First-principles data

Calculations on CaMoO₄ (calcium molybdenum oxide) (P4/nbm, No. 125) with r2SCAN meta-GGA yield an E_form of -2.71 eV atom⁻¹. Measurements on CaMoO4 (I41/a) find a formation enthalpy of -1546 kJ/mol, or -2.671 eV/atom (298 K, Kubaschewski's thermochemical tables).

With r²SCAN+rVV10, we obtain for NpF₃ (neptunium(III) fluoride) (P6₃/mmc, No. 194) a calculated band gap E_g of 1.58 eV.

With r2SCAN meta-GGA, we obtain for SrIr₂GeAs (P4/nmm, No. 129) a net magnetization of 0.00 μ_B/atom.

Calculations on C54 RuAl₂ with DFT (PBE) yield a net magnetization of 0.00 μ_B/atom.

With r²SCAN+D4, we obtain for As2Te12Cl4 (C2) an average volume per atom of 34.6 Å³/atom.

With r2SCAN meta-GGA, we obtain for YRh3Ga2 (P6/mmm) a net magnetization of 0.00 μ_B/atom.

Calculations on Cs2LiP (P63/mmc) with r²SCAN+rVV10 yield a net magnetization of 0.00 μ_B/atom.

With G0W0 with the Wannier-Mott model (from r²SCAN), we obtain for barium zirconium tin oxide (Ba₂ZrSnO₆) (P4/mmm, No. 123) (remark: estimated for the indirect exciton, with the direct one at 4.58 eV, and with the binding by the Wannier-Mott model) a calculated E_g^opt (G0W0+BSE) of 4.19 eV. Experimentally, BaZr0.5Sn0.5O3 (alloy, Pm-3m) has a band gap of 4.2 eV (UV-vis diffuse reflectance at room temperature).

Calculations on niobium carbide (Nb₃C) (R3̄c, No. 167) (non-spin-polarized) with r2SCAN meta-GGA yield an E_form of -0.28 eV atom⁻¹.

With r2SCAN meta-GGA, we obtain for Nd2MoO4(SeO3)2 (P-1) a D_calc of 5.31 g/cm^3 and an energy relative to competing phases of -13 meV atom⁻¹.

Calculations on FeCl₂ (iron dichloride) (P31m, No. 157) with r²SCAN+rVV10 yield a D_calc of 3.44 g/cm^3 and a cohesive energy of 3.66 eV atom⁻¹. Experiment gives FeCl2 (R-3m) a cohesive energy of 3.47 eV per atom (heats of formation). Experiment gives FeCl2 (lawrencite, R-3m) a density of 3.212 g/cm³ (298 K, X-ray diffraction).

Calculations on Li11Co6O16(O2) (P1) with r²SCAN+U (remark: the magnetic order is undecided) yield a net magnetization of 0.00 μ_B/atom.

Calculations on barium iridium vanadium sulfide (Ba₂IrVS₆) (P3̄m1, No. 164) with HSE06 hybrid DFT yield a calculated minimum direct band gap of 0.75 eV.

With r²SCAN linear response, mean field, we obtain for rubidium silver palladium fluoride (RbAgPd₂F₆) (Pmn2₁, No. 31) (transition: Néel) a linear-response MFA antiferromagnetic transition temperature T_N of 832 K.

With HSE06 hybrid DFT, we obtain for CaThI6 (P-31c) a calculated band gap E_g of 3.88 eV.

Calculations on Cs2BeS2 (Ibam) with HSEsol yield a calculated band gap E_g of 3.88 eV.